Simulation summary

Formula  Symmetry  Case  Theory  Heat of formation [eV atom⁻¹]  experiment
KCoO2  P4/nmm  -  r²SCAN  -1.46  -
monoclinic CrMgO₇P₂  P2, monoclinic  -  r2SCAN+U  -2.49  -
orthorhombic CsF₇FeZr  Cmcm, orthorhombic  -  r2SCAN+U  -3.45  -
tetragonal F₅Rb₂Sb  I4mm, tetragonal  -  r²SCAN  -2.77  -
rhombohedral BrLi₂NbSe₂  R3̄m, rhombohedral  -  HSE06+D3  -1.44  -
orthorhombic CoO₆Se₂Zn  Pnn2, orthorhombic  -  r2SCAN+U  -1.12  -
MgZn2-type LuOs₂  -  -  r²SCAN  -0.41  -
tetragonal La₃N₆Re₂  I4/mmm, tetragonal  -  r²SCAN  -1.12  -
KFe2SbO5  P3  -  r2SCAN+U  -1.66  -
trigonal BaHgO₂  P3̄1m, trigonal  -  HSEsol  -1.62  -
trigonal Br₆MnTc  P3̄1m, trigonal  -  r2SCAN+U  -0.84  -
orthorhombic CoFe₂Ir  Imm2, orthorhombic  spin-restricted  r2SCAN+rVV10  0.75  -
rhombohedral CuLi₃Mo₂O₈  R3̄m, rhombohedral  -  GGA-PBEsol  -1.93  -
monoclinic NaF·3H₂O  Cm, monoclinic  -  r2SCAN+rVV10  -1.39  -
tetragonal LaNaO₂  I4₁/amd, tetragonal  -  r²SCAN  -2.89  -
monoclinic Ca₂CrNbO₆  P2₁/c, monoclinic  -  r²SCAN  -3.08  -
hexagonal Al₃Er₃Pd₂Si  P6̄2m, hexagonal  -  GGA-PBE  -0.75  -
monoclinic F₆LuRb₂Tl  P2₁, monoclinic  -  HSE  -3.20  -
B11 CuTi  -  -  r²SCAN  -0.14  formation enthalpy -22.2 kJ/mol (powder, calorimetry)
orthorhombic CaGe₄Mn₄Zn₄  Imm2, orthorhombic  -  r²SCAN  -0.13  -
orthorhombic GaPdTm  Pnma, orthorhombic  -  GGA-PBE  -0.90  -
ZrGeAs  P4/nmm  -  GGA-PBE  -0.74  -
Fe2Mo2O9  Immm  -  r2SCAN+U  -1.77  -
cubic CrF₆MnTl  F4̄3m, cubic  -  GGA-PBE  -2.36  -